Calculated properties

With MACE-MPA-0 (machine-learned potential), we obtain for cubic Mg4SrK in F-43m, No. 216 a volume of 32.4 Å³ per atom.
Calculations on tetragonal AlMnSi in I4mm, No. 107 with PET-OMat-S (machine-learned potential) yield a volume of 12.2 Å³ per atom.
Calculations on rhombohedral Sn2PdBa in R-3m, No. 166 with GAM yield a volume of 30.5 Å³ per atom.
Calculations on rhombohedral AuPtLaZn in R3m, No. 160 with PET-MAD-S 1.6 (machine-learned potential) yield a volume of 21.3 Å³ per atom.
With HSEsol, we obtain for B2 TiAl in Pm-3m a volume of 15.5 Å³ per atom.
Calculations on cubic CrSe2 in Pa-3, No. 205 with hybrid DFT (HSE06) yield a volume of 19.1 Å³ per atom.
Calculations on InGa3As3N in Pm with r2SCAN+D3(BJ)-ATM yield a volume of 20.5 Å³ per atom.
Calculations on AgCu3 in Pmmm with DFT (LDA) yield a volume of 12.2 Å³ per atom.
Calculations on monoclinic W3NiB4 in Cm, No. 8 with DFT (r2SCAN) yield a volume of 10.0 Å³ per atom.
With DFT-PBEsol, we obtain for Cd4HgSTe4 in R3m a volume of 32.2 Å³ per atom.
Calculations on hexagonal Ga3AuPt2Mg3 in P-62m, No. 189 with DFT-PBEsol yield a volume of 17.2 Å³ per atom.
Calculations on rhombohedral CdFCl in R-3m, No. 166 with rVV10 yield a volume of 19.3 Å³ per atom.
Calculations on orthorhombic PdTi3 in Cmcm, No. 63 with hybrid DFT (HSE06) yield a volume of 16.4 Å³ per atom.
With DFT-PBEsol, we obtain for rhombohedral Ga4InAs5 in R3m, No. 160 a volume of 23.7 Å³ per atom.
Calculations on orthorhombic ZrHf2N in Cmmm, No. 65 with MACE-MPA-0 (machine-learned potential) yield a volume of 17.7 Å³ per atom.
Calculations on CsSnS3 in P-1 with PET-OMat-S (machine-learned potential) yield a volume of 34.1 Å³ per atom.
Calculations on orthorhombic CuTe2 in Pnnm, No. 58 with AM05 yield a volume of 23.9 Å³ per atom.
Calculations on trigonal InBaGe in P3m1, No. 156 with DFT-PBEsol yield a volume of 30.5 Å³ per atom.
Calculations on trigonal MgPb2I6 in P-31m, No. 162 with r2SCAN+D3(BJ) yield a volume of 40.6 Å³ per atom.
With DFT-PBEsol, we obtain for rhombohedral Al4InP3As2 in R3m, No. 160 (pressure: 1.5 GPa) a volume of 21.9 Å³ per atom.
Calculations on rhombohedral TiBr2 in R3m, No. 160 with PET-OMat-S+D3(BJ) (machine-learned potential) yield a volume of 22.3 Å³ per atom.
Calculations on cubic Cu4PtNb in F-43m, No. 216 (biaxial ε∥ = +1.6%, (110) plane) with DFT-PBEsol yield a volume of 12.9 Å³ per atom.
With SOGGA, we obtain for monoclinic CsHF in C2/m, No. 12 (pressure: 3 GPa) a volume of 18.5 Å³ per atom.
When TeSeO4 (P1) is measured, the volume is 15.14 Å³/atom (diffraction). Calculations on orthorhombic TeSeO4 in Pmc2_1, No. 26 with HSE06+D3(BJ) yield a volume of 14.5 Å³ per atom.